[HSE06+D3(BJ)] NbWZr2S8 (space group P3m1), at 0.5 GPa: volume per atom = 19.1 Å³/atom
[LDA] TlAuCdS2 (space group P2/c) (remark: without LO-TO splitting): ω_max(Γ) = 336 cm⁻¹
[r²SCAN+rVV10] PbH3BrClF (space group Pnma): computed band gap = 2.92 eV
[EV93] Pb2MgS3 (space group I4/mmm), lattice parameters set to Pb2CdS3 values: computed band gap = 1.66 eV
[HSE06+BSE] CaZn2O3 (space group Immm): 589 nm refractive index with excitonic contributions included = 2.115
[PBEsol] Pb3ZrNb2O9 (space group Cm): density of states within about 0.4 eV of the Fermi energy = 0.324 states/eV per atom
[HSE06] Pd3Ni2 (space group C2/c), ferromagnetic order (remark: doubtful: it includes the strain energy of another functional's geometry): ΔE_f = -0.22 eV atom⁻¹
[r2SCAN] Cu9NTe3 (space group Pm-3m): density of states within about 0.4 eV of the Fermi energy = 0.232 states/eV per atom, G_Hill = 12.07 GPa, modulus of elasticity (Hill average) = 34.65 GPa, elastic stiffness c11 = 97.28 GPa, elastic stiffness c12 = 84.99 GPa, elastic stiffness c44 = 18.93 GPa
[r2SCAN] Hf4GaC3 (space group P63/mmc): ΔE_f = -1.06 eV atom⁻¹
[HSE06] CsBiCl6 (space group R-3m): cell length a = 7.185 Å, length of lattice vector c = 19.57 Å, theoretical density = 3.157 g/cm^3, average nearest-neighbor distance = 2.670 Å
[HSE06] Fe3GeO4 (space group I-42m), pressurized to 3 GPa (remark: not the ground state): magnetic moment per atom = 1.50 Bohr magnetons per atom
[PBEsol] NaHg (space group R-3m), at 4 GPa: enthalpy relative to the Pmma phase = 116.0 meV per atom
[MACE-MPA-0+D3(BJ) (machine-learned potential)] Mg2Hg6S5Se3 (space group P3m1), (11-20) biaxial strain, ε = +1.2%: volume per atom = 26.7 Å³/atom
[SevenNet-0 (machine-learned potential)] Ti3MoMn4 (space group Fmmm): incompressibility = 189 GPa
[PBEsol] HfFe2O (space group Cmmm), magnetic configuration: parallel: volume per atom = 12.5 Å³/atom
[TPSS] SnNi2AuIn2 (space group Cmmm): density of states within about 0.2 eV of the Fermi energy = 0.504 states/eV per atom
[MACE-MPA-0 (machine-learned potential)] palladium sulfide (space group P63/mmc), (0001) biaxial strain, ε = -1%: total energy per atom referenced to zero strain = 0.572 meV per atom, mean in-plane stress σ_∥ (positive = tensile) = -0.502 GPa
[r²SCAN+D3(BJ)] MgSn2ZnO4 (space group Imm2) (remark: doubtful): m_h* (harmonic average over directions) = 0.845 m0
[rev-vdW-DF2] WTi2S6 (space group C2/m): density of states within about 0.2 eV of the Fermi energy = 0.479 states/eV per atom
[MACE-MPA-0 (machine-learned potential)] Ni3Pt4Cu (space group P4/mmm): ΔE_f = -0.10 eV atom⁻¹
[HSE06] MgHgPb2As4 (space group I-4), -0.5% biaxial strain in the (001) plane: computed band gap = 0.00 eV
[MS2] barium aluminate (space group P6322), +2.4% strain along [0001], no Poisson relaxation (remark: doubtful): m_h* (harmonic average over directions) = 2.053 m0
[PBEsol] Y2MnCuSi4 (space group Amm2), lattice parameters set to La2MnCuSi4 values: density of states within about 0.2 eV of the Fermi energy = 0.683 states/eV per atom, spin polarisation of the electronic states near the Fermi level = -38.63 %, maximum local spin moment = 1.597 Bohr magnetons
[MACE-MPA-0 (machine-learned potential)] Cs2Na2HfSe4 (space group C222): volume per atom = 38.4 Å³/atom
[r²SCAN-L] K6H2ClF3 (space group Cm) (remark: doubtful: it includes the strain energy of another functional's geometry): ΔE_f = -1.83 eV atom⁻¹
[HSE06] CeAg3Sb2 (space group P-3m1) (remark: doubtful: it includes the strain energy of another functional's geometry): ΔE_f = -0.63 eV atom⁻¹
[LDA] C6H7N3O3 (space group P21/c), (001) biaxial strain, ε = +1.6%: computed minimum vertical band gap = 3.038 eV
[HSE06] tetragonal perovskite strontium stannate, -2.4% axial strain in the [110] direction: photon energy at which the absorption coefficient reaches 10 μm⁻¹ = 5.339 eV, spectral reflectance at 589 nm = 9.429 %, index of refraction at 589 nm = 1.886, extinction coefficient κ (λ = 589 nm) = 0.000, index of refraction at 193 nm = 2.094, extinction coefficient κ (λ = 193 nm) = 0.235
[r2SCAN] dizirconium silicide (space group I4/mcm), +0.75% axial strain in the [001] direction: volume per atom = 19.5 Å³/atom; vs experimental value: unstrained Zr2Si (I4/mcm): volume = 19.39 Å³/atom (diffraction)
[PBEsol] β-lead dioxide, +1.5% shear, axes [001] and [110]: total energy per atom referenced to zero strain = 0.440 meV per atom, shear stress τ = 0.654 GPa
[PET-OMat-S (machine-learned potential)] RuRhNi3Al5 (space group P4mm) (remark: without LO-TO splitting): ω_max(Γ) = 386 cm⁻¹
[HSE06] AlInTa2O8 (space group Cm): ΔE_f = -2.72 eV atom⁻¹